First-principles data

1. Ti4AlN3 [P63/mmc], +1% biaxial strain in the (0001) plane: DFT-PBEsol a-axis lattice constant 2.994 Å, cell length c 23.12 Å, theoretical density 4.821 g/cm^3, mean nearest-neighbour distance 2.173 Å, shortest center-to-vertex distance in the Al coordination polyhedron 2.817 Å, d<sub>max</sub> from Al to its first coordination shell 2.994 Å; vs measured: unstrained Ti4AlN3 (P63/mmc): a = 2.99, c = 23.37 Å; unstrained Ti4AlN3 (hexagonal, P63/mmc): density 4.77 g/cm³ (calculated from lattice parameters)
2. PtNi4 [C2/m], spins ferromagnetic: DFT-PBE (remark: doubtful: it includes the strain energy of another functional's geometry) enthalpy of formation -0.01 eV/atom
3. Li2S3 [Cmc21]: DFT-r2SCAN enthalpy of formation -0.84 eV/atom
4. tetragonal barium peroxide [I4/mmm, no. 139], uniaxial [100] strain of +1%: DFT-PBEsol (remark: without LO-TO splitting) highest optical phonon frequency at Γ 920 cm⁻¹; vs measured: unstrained BaO2 (I4/mmm): highest zone-centre phonon 843 cm⁻¹ (powder, Raman)
5. PtNiSi<sub>2</sub> [Pmn2<sub>1</sub>, no. 31], -1.6% biaxial strain parallel to (001): DFT-PBE calculated band gap E<sub>g</sub> 0.00 eV
6. InGaO<sub>3</sub> [R32, no. 155], R3 configuration, 75% heteroatomic pairs: PW91 (remark: doubtful: it includes the strain energy of another functional's geometry) total-energy difference E − E(ordered R-3) 18.93 meV per atom
7. TiVSi<sub>2</sub> [Cmmm, no. 65], under 12 GPa: DFT-PBE d<sub>max</sub> from Ti to its first coordination shell 2.802 Å, change in cell volume -6.939 %
8. Be<sub>3</sub>CdO<sub>4</sub> [I-42m, no. 121]: r²SCAN+rVV10 enthalpy of formation -2.35 eV/atom
9. WMoSe<sub>4</sub> [P-3m1, no. 164], +3% biaxial strain parallel to (0001): PBE0@PBE calculated E<sub>g</sub>^dir 2.304 eV; vs measured: unstrained WMoSe4 (alloy, P63/mmc): smallest direct gap 1.6 eV (80 K, reflectance)
10. TaGe2 [P6222]: DFT-r2SCAN average volume per atom 16.0 A^3/atom; vs measured: volume 15.79 Å³/atom (diffraction)
11. Au<sub>3</sub>In<sub>2</sub>Bi [C2/m, no. 12]: DFT-r2SCAN (remark: doubtful: it includes the strain energy of another functional's geometry) enthalpy of formation -0.02 eV/atom
12. strontium titanate [R3m, no. 160], +1.5% biaxial strain parallel to (11-20): DFT-PBE (remark: doubtful: the cells may differ in a second way, such as a distortion that only some of them made, so their differences needn't come from the stated change; without LO-TO splitting) highest optical phonon frequency at Γ 548 cm⁻¹; vs measured: unstrained SrTiO3 (cubic perovskite, Pm-3m): highest zone-centre phonon 546 cm⁻¹ (earlier experimental reports)
13. Hf3ZrO8 [P-4m2]: DFT-PBE calculated band gap E<sub>g</sub> 4.38 eV
14. ZnCdW<sub>2</sub>O<sub>8</sub> [P2, no. 3], +1.6% [100] uniaxial strain, lateral dimensions fixed: DFT-r2SCAN (remark: doubtful) CBM effective mass 1.92 m0
15. Zr<sub>3</sub>TaC<sub>4</sub> [Pm-3m, no. 221]: DFT-r2SCAN average volume per atom 12.5 A^3/atom
16. fcc nickel: DFT (LDA) B<sub>0</sub> 260 GPa; vs measured: bulk modulus 180 GPa (fcc)
17. GeZrO<sub>4</sub> [Cmmm, no. 65]: DFT (LDA) B<sub>0</sub> 238 GPa; vs measured: GeZrO4 (I41/a): bulk modulus 238 GPa
18. VFeO<sub>3</sub> [R3, no. 146]: PET-OMat-S (machine-learned potential) lowest zone-centre optic mode frequency (negative when imaginary) 157.4 cm⁻¹
19. TaMoS<sub>4</sub>, free-standing 2D crystal: DFT-PBEsol workfunction 5.98 eV
20. ZrSnS<sub>4</sub> [P2/m, no. 10], +2% [001] uniaxial strain, lateral dimensions fixed: DFT (LDA) calculated band gap E<sub>g</sub> 0.00 eV
21. Fe2Co2Au3 [I4mm]: EAM (force field) (remark: doubtful: it relaxed to a cell whose proportions differ from the given one's by over 8%) elastic constant C<sub>44</sub> 79.70 GPa
22. Ge4SnSiN8 [R3m], -0.5% biaxial strain in the (0001) plane: PET-OMat-S+D3(BJ) (machine-learned potential) average volume per atom 10.2 A^3/atom
23. HfNiGe<sub>2</sub> [Pmn2<sub>1</sub>, no. 31], uniaxial [001] strain of +2.4%: SevenNet-0 (machine-learned potential) average volume per atom 16.5 A^3/atom
24. FeNi2 [I4/mmm], +1.6% biaxial strain in the (001) plane: DFT-PBEsol average volume per atom 10.8 A^3/atom